In the lab, RbH (Fm-3m) shows a volume of 27.35 Å³/atom (298 K, diffraction). According to optB88-vdW, NaCl-type rubidium hydride has a volume per atom of 26.1 Å^3/atom. When AgGaTe2 (I-42d) is measured, the band gap is 1.32 eV (chalcopyrite, 300 K). According to r2SCAN, corrected for spin-orbit coupling, silver gallium telluride in I-42d has a calculated E_gap of 0.56 eV. At the HSEsol level, Co2TiSi in Fm-3m shows a spin magnetic moment μ_S on the cobalt atom of 1.35 Bohr magnetons and a spin magnetic moment μ_S on the titanium atom of 0.32 Bohr magnetons. At the DFT (LDA) level, CaCuP2O7 in P21/c shows a spin magnetic moment μ_S on the copper atom of 0.61 Bohr magnetons. In experiments on LaMg (Pm-3m), the formation enthalpy is -24.3 kJ/mol (β-brass type, 292 K). According to PBE+D3, CsCl-type LaMg has an E_form of -0.10 eV atom⁻¹. Experiment gives ZrFe2 (Fd-3m) a shear modulus of 75.6 GPa (C15 Laves, polycrystal, corrected for porosity, ultrasonic pulse-echo), a Young's modulus of 186 GPa (polycrystal, sound velocities) and a Poisson's ratio of 0.26 (polycrystal, derived from the sound-velocity E and G of Okada et al.). At the r2SCAN+D4 level, C15 ZrFe2 in Fd-3m shows a modulus of elasticity in shear (isotropic) of 85.8 GPa, a polycrystalline elastic modulus E of 213 GPa, a Poisson coefficient ν in the isotropic approximation of 0.240, an elastic tensor component C11 of 233 GPa, an elastic tensor component C12 of 88.0 GPa and an elastic tensor component C13 of 88.0 GPa. Experiment gives CuFeS2 (I-42d) a volume of 18.22 Å³/atom (diffraction). At the DFT (r2SCAN) level, CuFeS2 in I-42d shows a volume per atom of 18.0 Å^3/atom. At the CAM-B3LYP level, rock salt vanadium monoxide (structure optimized with r2SCAN+U) shows a calculated minimum direct band gap of 7.03 eV. At the r2SCANh level, Ba3InS4Cl in I4/mcm shows a calculated minimum direct band gap of 4.03 eV. Measurements on ZnWO4 (P2/c) find a = 4.693, b = 5.721, c = 4.928 Å (diffraction, on the paper's own axes). At the DFT (r2SCAN) level, zinc tungstate in P2/c shows a lattice constant a of 4.677 Å, a b lattice parameter of 5.726 Å and an interaxial angle β of 90.53 deg. In experiments on CaSnO3 (Pnma), the volume is 12.42 Å³/atom (diffraction). According to PBE0, calcium tin oxide in Pnma has a volume per atom of 12.3 Å^3/atom. When CsBr (Pm-3m) is measured, the shear modulus is 8.8 GPa (cubic, polycrystal, 293 K), the Young's modulus is 23 GPa (cubic, 293 K, polycrystalline average calculated from single-crystal elastic data), the Poisson's ratio is 0.262 (CsCl type, single crystal, 298 K, Hill average of single-crystal constants, ultrasonic pulse), the C11 is 31 GPa (cesium chloride, single crystal) and the C12 is 8 GPa (CsCl type). According to DFT (r2SCAN), CsCl-type CsBr in Pm-3m has a modulus of elasticity in shear (isotropic) of 9.24 GPa, a polycrystalline elastic modulus E of 23.1 GPa, a Poisson coefficient ν in the isotropic approximation of 0.251, an elastic tensor component C11 of 30.5 GPa, an elastic tensor component C12 of 7.9 GPa and an elastic tensor component C13 of 7.9 GPa. As measured, CoS2 (Pa-3) has a formation enthalpy of -36.6 kcal/mol (pyrite, 298 K). According to optB88-vdW, cobalt disulfide in Pa-3 has an E_form of -0.46 eV atom⁻¹. According to optB86b-vdW, SrIn2As2 in P63/mmc has a bulk elastic modulus of 47 GPa. At the r2SCAN0 level, RbY(TeO3)2 in Pnma shows an E_form of -2.02 eV atom⁻¹. According to revPBE, paraelectric CDP has a calculated minimum direct band gap of 5.13 eV. According to hybrid DFT (HSE06), spinel tin(IV) nitride in Fd-3m has an E_form of 0.22 eV atom⁻¹. At the revPBE+D3 level, OsAl2 in I4/mmm shows a volume per atom of 13.5 Å^3/atom. According to B3LYP, Ti2GaN in P63/mmc has an elastic tensor component C33 of 290 GPa, an elastic tensor component C44 of 115 GPa and an elastic tensor component C66 of 122 GPa. At the PBE0 level, Ba6BiB3S12 in P21/c (on the r2SCAN+rVV10 structure) shows a calculated minimum direct band gap of 4.17 eV. As measured, CdF2 (Fm-3m) has a bulk modulus of 105.4 GPa (fluorite, 295 K, adiabatic, ultrasonic pulse). At the PET-MAD, Reuss's bound at 300 K, on a structure that the potential relaxed and DFT didn't level, fluorite cadmium(II) fluoride in Fm-3m shows a bulk elastic modulus of 103 GPa. At the BLYP level, BaFeSi4O10 in P4/ncc shows a magnetic moment per atom of 0.25 Bohr magnetons per atom. According to revPBE, ZrPd in Cmcm has a lattice constant a of 3.391 Å, a b lattice parameter of 10.471 Å and a unit cell dimension c of 4.405 Å. Experiment gives InF3 (R-3c) a formation enthalpy of -1189.9 kJ/mol (298 K). According to revPBE+D3, indium(III) fluoride in R-3c has an E_form of -2.43 eV atom⁻¹. As measured, FeCO3 (R-3c) has a bulk modulus of 123.7 GPa (siderite, isotropic polycrystal average). According to r2SCAN+U, Reuss's bound at 300 K, siderite (FeCO3) in R-3c has a bulk elastic modulus of 111 GPa. Experiment gives RbBr (Fm-3m) a zone-centre TO phonon of 92.5 cm⁻¹ (NaCl type, infrared absorption). According to PBE+D3, B1 rubidium bromide has a TO phonon wavenumber at the Brillouin zone centre of 87.6 cm^-1. At the hybrid DFT (HSE06) level, Ba3Tb2P4S16 in Pbcn shows an E_form of -1.33 eV atom⁻¹. According to HSE06+D3, ScSI in Pmmn (remark: it relaxed far from the starting structure) has a calculated E_gap of 2.47 eV. Experimentally, HgTe (F-43m) has a shear modulus of 14.7 GPa, a Young's modulus of 39.4 GPa (290 K, Hill average from single-crystal stiffnesses), a Poisson's ratio of 0.35 (290 K, Hill average from single-crystal stiffnesses), a C11 of 54.1 GPa (300 K) and a C12 of 36.6 GPa (zinc blende, 300 K). At the r2SCAN0 level, mercuric telluride in F-43m shows a modulus of elasticity in shear (isotropic) of 16.2 GPa, a polycrystalline elastic modulus E of 43.5 GPa, a Poisson coefficient ν in the isotropic approximation of 0.338, an elastic tensor component C11 of 57.2 GPa, an elastic tensor component C12 of 38.5 GPa and an elastic tensor component C13 of 38.5 GPa. According to PBE+U, RbCoF3 in Pm-3m has a highest zone-center phonon frequency with LO-TO splitting of 427 cm^-1. Measurements on Ca3Al2Si3O12 (Ia-3d) find a formation enthalpy of -1587.8 kcal/mol, or -3.4427 eV/atom (grossular, 298 K). According to r2SCAN+D3, Ca3Al2Si3O12 in Ia-3d has an E_form of -3.37 eV atom⁻¹. At the revPBE+D3 level, Cu3CdTi4O12 in Im-3 shows a spin magnetic moment μ_S on the copper atom of 0.55 Bohr magnetons.